Task: estimate the DFT-PBEsol result for Ag1 In3 Sb2 Se2 (P4̄m2).
Answer: V/N 30.9 Å³/atom

Task: estimate the PBEsol+D3(BJ) result for kesterite-type copper cadmium tin selenide.
Answer: V/N 23.9 Å³/atom
Experiment gives Cu2CdSnSe4 (I-42m) a volume of 24.26 Å³/atom (diffraction).

Q: What does DFT (r2SCAN) give for Al1 Hf1 Ta1 (P6₃/mmc)?
A: The V/N is 18.2 Å³/atom.

Q: What does DFT-PBEsol give for Al1 Cd2 Cl4 Tl1 (Cm)?
A: The V/N is 28.3 Å³/atom.

Task: estimate the rVV10 result for Cd1 Mg3 N2 O1 (P4/mmm).
Answer: V/N 12.2 Å³/atom

Q: What does EAM (force field) give for Cu1 Ni4 Pt3 (I4/mmm) (under an applied pressure of 5 GPa)?
A: The V/N is 11.8 Å³/atom.

Q: What does DFT (r2SCAN) give for Cu1 In5 (P4/mmm) (-4.5% biaxial strain parallel to (100))?
A: The V/N is 22.6 Å³/atom.

Q: What does DFT-PBEsol give for Ba3ZrSn2O9 (P4/mmm) (at 3 GPa)?
A: The V/N is 14.0 Å³/atom.

Q: What does PET-OMat-S (machine-learned potential) give for Fe3PtNi4 (C2/m) (-1.5% biaxial strain in the (010) plane)?
A: The V/N is 11.7 Å³/atom.

Task: estimate the DFT-PBEsol result for Cu4 P3 S4 (P1̄) (-2.4% biaxial strain parallel to (001)).
Answer: V/N 17.1 Å³/atom

Task: estimate the vdW-DF2 result for Al2 Ga4 P1 Sb5 (P3m1) (+2.25% uniaxial strain parallel to [11̄00]).
Answer: V/N 31.2 Å³/atom

Task: estimate the hybrid DFT (HSE06) result for Hf2W3Ni (C2) (at 8 GPa).
Answer: V/N 16.4 Å³/atom